TiF2Br2 [No. 65], (010) in-plane biaxial strain of +1.6% by MACE-MPA-0+D3(BJ) (machine-learned potential) → lowest optical phonon at the zone centre (negative if imaginary) -29.41 cm⁻¹
ZnHgSe2 [P-4m2] by Stillinger-Weber (force field) → volume 25.3 Å³ per atom
Ga3AlSb4 [R3m], +2% uniaxial strain along [0001] by DFT (PBE) → lattice constant a 4.387 Å, lattice constant c 43.84 Å, density 4.930 g/cm³, mean distance to the nearest neighbour 2.698 Å, shortest distance from Al to its first shell of neighbours 2.699 Å, longest distance from Al to its first shell of neighbours 2.730 Å
CuZr [Cm] by PET-OMAD-S (machine-learned potential) → volume 16.9 Å³ per atom
RbKAl2H8 [No. 65] by r2SCAN+rVV10 → calculated band gap 3.00 eV
cassiterite (SnO2) by MACE-MPA-0 (machine-learned potential) → lowest optical phonon at the zone centre (negative if imaginary) 112.5 cm⁻¹
NbWSTe3 [No. 156] by LAK → density of states within about 0.2 eV of the Fermi level 0.591 states/eV per atom
VCoSi [No. 62], (001) in-plane biaxial strain of +0.5% by DFT (PBE) → volume 12.1 Å³ per atom [experimental value: unstrained VCoSi (Pnma): volume 12.23 Å³/atom (293 K, diffraction)]
Sn4S5Se3 [P3m1], -4.5% biaxial strain in the (0001) plane, other dimensions held by PBE+D3(BJ) → energy relative to the unstrained cell 50.94 meV/atom, mean in-plane stress, positive in tension -8.157 GPa
Sc2O3 [R-3c], at 6 GPa by DFT (PBEsol) (remark: without LO-TO splitting) → top optical phonon 664 cm⁻¹ [experimental value: Sc2O3 (Ia-3) at ambient pressure: highest zone-centre phonon 669 cm⁻¹ (powder, Raman)]
ZnGeCSe [No. 24], (100) in-plane biaxial strain of +3% by DFT (PBEsol) → volume 17.0 Å³ per atom
Ag2Cu2Al [No. 71], (100) in-plane biaxial strain of +2.4% by r2SCAN meta-GGA → volume 14.8 Å³ per atom
AlB3N4 [No. 187], pressurized to 6 GPa by rev-vdW-DF2 → change in volume -14.89 %
GaInBN3 [No. 156] by PET-OMAD-S (machine-learned potential) → lowest optical phonon at the zone centre (negative if imaginary) 78.95 cm⁻¹
Ta3NbN4 [C2] by mBJ → hole mass (harmonic mean over directions) 0.220 m_e
BiRu2AsO6 [No. 146], (0001) in-plane biaxial strain of +1% by DFT (PBEsol) → strain normal to the (0001) plane -1.059 %
monoclinic ZnWO4, (100) in-plane biaxial strain of -1% by DFT (PBEsol) → calculated band gap 2.79 eV
SiO2 [No. 19], (100) in-plane biaxial strain of +1.5% by PET-OMAD-S (machine-learned potential) → volume 15.5 Å³ per atom [experimental value: unstrained SiO2 (P212121): volume 15.57 Å³/atom (diffraction)]
Cu2InGaO4 [No. 164] by MACE-MPA-0 (machine-learned potential) → bulk modulus 129 GPa
In4ISe2S [No. 8], pressurized to 1 GPa by rev-vdW-DF2 → density of states within about 0.2 eV of the Fermi level 0.463 states/eV per atom
Na4SiO4 [No. 2], -3% strain applied along the [010] axis by HSE06 hybrid DFT → calculated smallest direct gap 4.947 eV
sinoite (Si2N2O) by mBJ → mean electron mass 0.48 electron masses
ordered Si0.5Sn0.5 [No. 8], -3% strain applied along the [010] axis by GFN1-xTB (tight binding) → energy relative to the unstrained cell 5.389 meV/atom, uniaxial stress, positive in tension -1.864 GPa
GeBi2Te4, atomically thin sheet, in-plane uniaxial ε = +1%, ⊥ shortest lattice translation by DFT (PBE) → energy relative to the unstrained cell 0.458 meV/atom, uniaxial stress, positive in tension 0.708 N/m